[DFT (PBEsol)] ZnO: lowest optical-branch frequency at the BZ center (negative for an imaginary mode) = 94.81 cm-1, isotropic average of the lattice thermal conductivity tensor at 300 K = 47.19 W m⁻¹ K⁻¹, lattice thermal conductivity perpendicular to the c axis at 300 K = 44.90 W m⁻¹ K⁻¹, c-axis lattice thermal conductivity at 300 K = 51.77 W m⁻¹ K⁻¹, Tr(κL)/3 at 300 K with zero isotopic mass variance = 52.51 W m⁻¹ K⁻¹ [lab value: thermal conductivity 0.6 W/(cm K), thermal conductivity 42 W/(m K) (in the basal plane, 295 K, time-domain thermoreflectance), thermal conductivity 55 W/(m K) (along c, 295 K, time-domain thermoreflectance)]
[SCAN] VCr (space group Pm-3m): atomic volume = 12 A^3/atom
[DFT (PBEsol)] Ga3AlP4 (space group P-4m2): atomic volume = 20 A^3/atom
[GW (G₀W₀@PBEsol)] cristobalite-type BAsO₄ (space group I4̄): calculated VBM–CBM gap = 7.7 eV
[r2SCAN meta-GGA] CsCl-type AlCo, at 5 GPa: resistivity ρ at 300 K = 3 micro-ohm cm [lab value: AlCo (Pm-3m) at ambient pressure: resistivity 14 μΩ cm (295 K)]
[r2SCAN meta-GGA] CsCl-type CuSc: electronic density of states near the Fermi level (within about 0.2 eV) = 0.633 states/eV per atom, average vF = 5.439 10⁵ m/s, Drude plasma energy ħω_p averaged over directions = 5.529 eV, ⟨ρλ⟩ (orientational average) = 9.351 10⁻¹⁶ Ω m²
[DFT (PBEsol)] ordered Cs₀.₅Rb₀.₅O₃Br (space group R3m): bulk modulus = 18 GPa
[EAM (force field)] PtAg (space group P4/mmm) (remark: doubtful: the cell and its end members may not have kept one structure): ΔE_mix vs. Fm3̄m Pt and Fm3̄m Ag = 241.3 meV atom⁻¹
[DFT (PBEsol)] MoPt (space group Pmma): unit cell dimension a = 4.454 Å, unit cell dimension b = 2.719 Å, cell parameter along the c axis = 4.913 Å, density = 16.24 g/cm3, mean nearest-neighbour distance = 2.719 Å, shortest Pt–X distance (X in the first shell) = 2.719 Å [lab value: a = 4.475, b = 2.729, c = 4.914 Å (on the paper's own axes); MoPt (phase not stated): density 15.7 g/cm³ (approximate)]
[DFT (PBEsol)] CuIrNb₂ (space group Pmm2): enthalpy of formation = -0.2 eV per atom
[PBE+D3(BJ)] CuAu-ordered Ga₀.₅Al₀.₅N (space group P4̄m2), +1.6% biaxial strain in the (001) plane: average electron effective mass = 0.25 m0
[DFT-LDA] CdCS₃ (space group R3̄c) (remark: doubtful): mh* (harmonic average over directions) = 0.822 m0